When trigonal ordered W<sub>0.5</sub>Mo<sub>0.5</sub>N (space group No. 164) is calculated with GGA-PBEsol (remark: doubtful: it includes the strain energy of another functional's geometry), the formation enthalpy is -0.72 eV per atom.
Experimentally, VPO5 (phase not stated) has a formation enthalpy of -1658.5 kJ/mol (298 K). We ran GGA-PBEsol on monoclinic VPO<sub>5</sub> (space group No. 15) and found that its formation enthalpy is -2.28 eV per atom.
We ran PBEsol+D3(BJ) on rhombohedral Be<sub>3</sub>ZnS<sub>2</sub>Te<sub>2</sub> (space group No. 160) and found that its formation enthalpy is -0.58 eV per atom.
We ran MACE-MPA-0 (machine-learned potential) on monoclinic Ba<sub>2</sub>LaAg<sub>5</sub>O<sub>6</sub> (space group No. 12) and found that its formation enthalpy is -1.44 eV per atom.
When hexagonal Al<sub>2</sub>SbCl (space group No. 187) is calculated with PET-OMAD-S (machine-learned potential) (remark: doubtful: it includes the strain energy of another functional's geometry), the formation enthalpy is -0.02 eV per atom.
We ran SevenNet-0 (machine-learned potential) on BiScAl2O6 (space group R3) and found that its formation enthalpy is -2.66 eV per atom.
When tetragonal SrMgCl<sub>4</sub> (space group No. 123) is calculated with GGA-PBEsol, the formation enthalpy is -2.03 eV per atom.
We ran PET-OMat-S (machine-learned potential) on orthorhombic Sn<sub>3</sub>Ge<sub>2</sub>C (space group No. 44) and found that its formation enthalpy is 0.38 eV per atom.
When trigonal Zr<sub>3</sub>Mo<sub>3</sub>C<sub>2</sub>N<sub>4</sub> (space group No. 164) is calculated with GGA-PBEsol, the formation enthalpy is -0.50 eV per atom.
We ran PET-MAD-S 1.6 (machine-learned potential) on monoclinic ordered In<sub>2.5</sub>Ga<sub>0.5</sub>AlN<sub>3</sub>Sb (space group No. 6) and found that its formation enthalpy is -0.39 eV per atom.
As measured, K2SnBr6 (P21/c) has a formation enthalpy of -1214 kJ/mol, or -1.398 eV per atom (at 298 K, by solution calorimetry). When K2SnBr6 (space group P21/c) is calculated with PET-OMAD-S (machine-learned potential), the formation enthalpy is -1.32 eV per atom.
We ran PET-OMAD-S+D3(BJ) (machine-learned potential) on monoclinic ordered In<sub>0.5</sub>Al<sub>0.5</sub>P<sub>0.5</sub>Sb<sub>0.5</sub> (space group No. 6) and found that its formation enthalpy is -0.11 eV per atom.
When trigonal ordered MoS<sub>1.5</sub>Te<sub>0.5</sub> (space group No. 156) is calculated with r2SCAN meta-GGA (remark: doubtful: it includes the strain energy of another functional's geometry), the formation enthalpy is -0.74 eV per atom.
When monoclinic ordered Zr<sub>0.5</sub>Ti<sub>2.5</sub>N<sub>2</sub>O<sub>3</sub> (space group No. 8) is calculated with MACE-MPA-0+D3(BJ) (machine-learned potential), the formation enthalpy is -2.51 eV per atom.
We ran GGA-PBE on trigonal YAlP<sub>2</sub> (space group No. 156) and found that its formation enthalpy is -0.74 eV per atom.
When cubic SrSnO3 (space group Pm-3m) is calculated with SCAN, the formation enthalpy is -2.48 eV per atom.